Computed values

titanium carbide (TiC), (001)-oriented film, about 9 Å thick, with hafnium in place of the outermost titanium
functional: DFT (LDA)
DOS near E_F (about ±0.2 eV): 0.190 states/eV per atom

triclinic CSi7 in P1, no. 1, neutral Si vacancy (VSi) (site 6 of 7), -0.75% biaxial epitaxial strain on (001) (ordered-phase indexing), 32-atom simulation cell
functional: DFT-PBEsol
DOS near E_F (about ±0.4 eV): 0.217 states/eV per atom

Mg6ZnCdS8 in P-1
functional: mBJ
remark: doubtful
directional harmonic mean hole mass ⟨1/m_h*⟩⁻¹: 0.833 mₑ

hexagonal Pd-Ag compound PdAg3(11-20) in P-6m2, no. 187, 8.5 Å thick layer
functional: DFT-PBE
remark: doubtful: it includes the strain energy of another functional's geometry
E_surf: 1.03 J/m^2

monoclinic Ag-Al compound AgAl3 in C2/m, no. 12
functional: DFT (LDA)
remark: doubtful
DOS near E_F (about ±0.4 eV): 0.311 states/eV per atom

tetragonal Mo-Ni compound MoNi4(001) in I4/m, no. 87, 3.5 Å thick layer
functional: DFT-PBE
remark: doubtful: it includes the strain energy of another functional's geometry
E_surf: 2.48 J/m^2

rhombohedral B2NP(11-20) in R3m, no. 160, 5.8 Å thick layer
functional: rVV10
remark: doubtful: the cells may differ in a second way, such as a distortion that only some of them made, so their differences needn't come from the stated change
CBM depth below vacuum: 4.29 eV

BaFe2PAs in I4mm, (100) surface, 3.8 Å film
functional: DFT (LDA)
remark: doubtful: it includes the strain energy of another functional's geometry
E_surf: 1.55 J/m^2

tetragonal LaNiBN in P4/nmm, no. 129
functional: DFT-PBE
unit-cell parameter a: 3.741 Å
lattice constant c: 7.504 Å
ρ: 7.033 g/cm3
mean nearest-neighbor separation: 1.900 Å
minimum nearest-neighbour distance: 1.448 Å
experimental value: a = 3.72, c = 7.59 Å

monoclinic hafnium titanium sulfide (HfTiS4) in P2/m, no. 10
functional: PBE+D3(BJ)
ρ: 4.959 g/cm3
mean nearest-neighbor separation: 2.449 Å
mean interatomic distance between hafnium and its 6 nearest neighbouring atoms: 2.515 Å
mean interatomic distance between titanium and its 6 nearest neighbouring atoms: 2.437 Å

cubic tantalum gallium germanide (Ta12GaGe3) in Fm-3, no. 202
functional: MACE-MPA-0 (machine-learned potential)
cell volume per atom: 16.6 Å3/atom

Al2PAs in R3m, neutral P vacancy, under -1% of biaxial strain in the (0001) plane ({111} on the underlying cubic axes), 28-atom cell
functional: DFT-PBEsol
mean outward displacement of first-shell atoms from the defect site: -0.227 Å
largest displacement magnitude among host-lattice atoms: 0.580 Å

AuBr in P42/ncm, sheet, 3 layers
functional: HSE06@PBE
calculated bandgap: 2.42 eV

hexagonal tantalum molybdenum sulfide (TaMoS4) in P-6m2, no. 187, Cr substituting for Mo (CrMo), (0001)-oriented, in-plane biaxial strain of +1%, 1 of 4 sites doped
functional: DFT-PBE
remark: doubtful
DOS near E_F (about ±0.4 eV): 0.346 states/eV per atom

monoclinic iron nickel carbide (FeNi2C) in Cc, no. 9
functional: DFT-PBE
DOS near E_F (about ±0.4 eV): 0.687 states/eV per atom
degree of spin polarisation around E_F: -34.78 %
largest on-site spin moment: 2.183 Bohr magnetons

alpha-MoO3, 2D slab, layer number N = 1
functional: PBE0@PBE
calculated lowest direct bandgap: 4.829 eV
experimental value: MoO3 (orthorhombic alpha-MoO3, Pnma): smallest direct gap 3.2 eV (nanostructure, diffuse reflectance spectroscopy)

hexagonal Ag-In compound AgIn(11-20) in P-6m2, no. 187, 9.5 Å thick layer
functional: vdW-DF-cx
calculated bandgap: 0.00 eV

cubic Rb8SeS3 in Pm-3m, no. 221
functional: DFT-PBE
polycrystalline shear modulus in the Voigt-Reuss-Hill approximation: 7.28 GPa
isotropic Young's modulus in the Voigt–Reuss–Hill (VRH) scheme: 18.83 GPa
highest Γ-point phonon frequency of the simulation cell: 160.4 1/cm
mixing energy relative to Rb2Se and Rb2S in the Fm-3m structure: 2.123 meV/atom
ν_H: 0.293
polycrystalline P-wave velocity: 2.933 km s⁻¹

cubic lanthanum gallium bromide (La3GaBr3) in Pm-3m, no. 221
functional: PET-OMAD-S (machine-learned potential)
cell volume per atom: 31.8 Å3/atom
experimental value: volume 32.03 Å³/atom (diffraction)

monoclinic cadmium iron chloride (CdFeCl4) in C2/m, no. 12, 2D slab, layer number N = 1
functional: DFT-PBE
electron work function: 5.26 eV

KPt2S3 in R-3m, Se substituting for S, 1 in 12
functional: DFT-PBEsol
substitution energy: 0.22 eV

tetragonal Mo-Ga compound Mo2Ga5(100) in P4/mbm, no. 127, 4.6 Å thick layer
functional: DFT-PBEsol
remark: doubtful: it includes the strain energy of another functional's geometry
E_surf: 1.55 J/m^2

monoclinic Pd4GeSi in C2/m, no. 12
functional: PET-OMAD-S (machine-learned potential)
remark: doubtful
polycrystalline shear modulus in the Voigt-Reuss-Hill approximation: 27.64 GPa
isotropic Young's modulus in the Voigt–Reuss–Hill (VRH) scheme: 78.45 GPa
ν_H: 0.419
polycrystalline P-wave velocity: 4.603 km s⁻¹
polycrystalline transverse sound velocity: 1.717 km s⁻¹
Debye temperature Θ_D from the average sound velocity: 232.5 K

tetragonal Zn2SeS in P-4m2, no. 115
functional: DFT (LDA)
K_0: 79 GPa